First-principles data

Within rev-vdW-DF2, Ga₃AsN₂ in Cmc2₁ (remark: doubtful: it includes the strain energy of another functional's geometry) is found to have an energy of formation of -0.3 eV/atom.

Within DFT-PBE, the K₂PdCl₆ (111) surface in Fm3̄m (5.7 Å thick film) is found to have an ionization energy of 6.9 eV.

A sheet of CdCl2 in R-3m (1 layer) was studied in DFT-PBE, where its ionization energy equals 8.0 eV.

The Ti(Al)⁰ defect (next to 7 Al and 5 Ti) in TiAl₃ in C2/m (Ti-rich case, periodic cell with 24 atoms) was studied in PET-OMat-S (machine-learned potential), where its defect formation energy equals -0.4 eV.

Within HSE06@PBE, a sheet of Mo2S3Se in Pmn21 (1 layer) (remark: doubtful) is found to have an ionization energy of 6.1 eV.

The (10-10) surface of L11 NiCu in R-3m (5.7 Å film) was studied in DFT-r2SCAN (remark: doubtful: it includes the strain energy of another functional's geometry), where its surface energy equals 2.2 J/m2.

An ultrathin sheet of ordered Sn₀.₅Ge₀.₅S₂ in I4₁/a (1L) was studied in rev-vdW-DF2, where its mean electron mass equals 0.31 m_e.

Experimentally, CuSbS2 (Pnma) has a formation enthalpy of -127 kJ/mol (at 298 K, by electromotive force measurements). chalcostibite CuSbS₂ was studied in PW91, where its energy of formation equals -0.3 eV/atom.

BaAu₅ in P6/mmm was studied in DFT-PBEsol (remark: doubtful), where its density of states within about 0.4 eV of the Fermi level equals 0.354 states/eV per atom.

the YGa₂ (112̄0) surface in P6/mmm (12.7 Å thick film) was studied in DFT-PBEsol, where its density of states within about 0.2 eV of the Fermi level equals 0.645 states/eV per atom.

Experiment gives ZnSe (phase not stated) an ionisation energy of 6.82 eV (photothreshold). Within rev-vdW-DF2, the wurtzite ZnSe (101̄0) surface in P6₃mc (3.4 Å thick film) is found to have an ionization energy of 5.8 eV.

Pb₃SSeTe in I4mm was studied in PET-OMat-S (machine-learned potential), where its volume equals 31 Å³/atom.

Within DFT-PBEsol, the (110) surface of LiAgTe in F-43m (4.6 Å film) is found to have an electron affinity of 2.9 eV.

Within PBE+D3, an ultrathin sheet of CuSe in Pmmn (1L) is found to have a work function of 4.9 eV.

Within DFT-PBEsol, the PtCrSb₂ (101̄0) surface in P3̄m1 (10.7 Å thick film) is found to have a net moment of 0.8 μB/atom.

Experiment gives Co (β (HCP), P63/mmc) a mean surface energy of 2.1 J/m². the hcp Co (0001) surface (9.9 Å thick film) was studied in DFT-PBEsol, where its surface energy equals 2.5 J/m2.

ScAlIn₂O₆ in R3 was studied in DFT-r2SCAN, where its energy of formation equals -2.7 eV/atom.

Within DFT-HSE06, CaMg₃H₈ in Immm is found to have a computed widest gap near the Fermi level of 3.870 eV and a computed gap between filled and empty levels of 3.870 eV.

Within DFT-PBEsol, an ultrathin sheet of TaTi₂Se₆ is found to have a work function of 5.0 eV.

When the (110) surface of GaSb (F-43m) is measured, the ionisation energy is 4.76 eV (single crystal, (110) face, photoelectric threshold). Within DFT-r2SCAN, the zinc-blende GaSb (110) surface (17.1 Å thick film) is found to have an ionization energy of 4.7 eV.

Within DFT-PBE, the gamma-AlH₃ (010) surface (3.7 Å thick film) is found to have an ionization energy of 6.2 eV.

Within rSCAN, the V(Ga)⁰ defect in ordered Ga₀.₂₅Al₀.₇₅N in C222 (-2.4% biaxial strain in the (110) plane (cubic {100}), 32-atom supercell) is found to have a net spin moment of the cell of 3 μB and a largest spin moment on one atom of 0.491 μB.

Within DFT-PBE, the KFe₂As₂ (101) surface in I4/mmm (3.6 Å thick film) is found to have a net moment of 0.9 μB/atom.

Measurements on NaFe4Sb12 (Im-3) find an ordered moment of 0.25 μB (for Fe). filled skutterudite NaFe₄Sb₁₂ was studied in DFT-PBEsol, where its density of states within about 0.4 eV of the Fermi level equals 0.714 states/eV per atom, its spin polarisation near the Fermi level equals -56.79 % and its largest spin moment on one atom equals 0.746 μB.

Within DFT (LDA), Ge₂SiC in R3m is found to have a volume of 16 Å³/atom.

Within DFT (LDA), Bi₂Sb₂S₃Se₃ in Cm is found to have a computed band gap of 0.2 eV.

In₂Ga₃As₄Sb in Cm was studied in PET-OMat-S (machine-learned potential), where its energy of formation equals -0.2 eV/atom.

TiNbB₂ in Amm2 was studied in DFT-r2SCAN, where its lattice constant a equals 3.096 Å, its lattice constant b equals 3.286 Å and its lattice constant c equals 8.647 Å.

In the lab, CdTe (P63mc) shows a band gap of 1.47 eV (film, UV-Vis absorption). the hexagonal CdTe (112̄0) surface (11.5 Å thick film) was studied in optB88-vdW, where its computed smallest direct gap equals 1.413 eV.

Ni₈Ag₂Cu₂Sn₃Sb in I4/mmm was studied in DFT-PBE, where its computed band gap equals 0.0 eV.

Within DFT-PBE, the ordered In₀.₅Ga₀.₅Sb (112̄0) surface in P3m1 (9.1 Å thick film) is found to have a surface energy of 0.3 J/m2.

Within PET-OMat-S (machine-learned potential), the V(Al)⁰ defect (next to 9 Al and 3 Cu) in CuAl₃ in P3̄m1 (Cu-rich case, periodic cell with 36 atoms) is found to have a defect formation energy of 0.6 eV.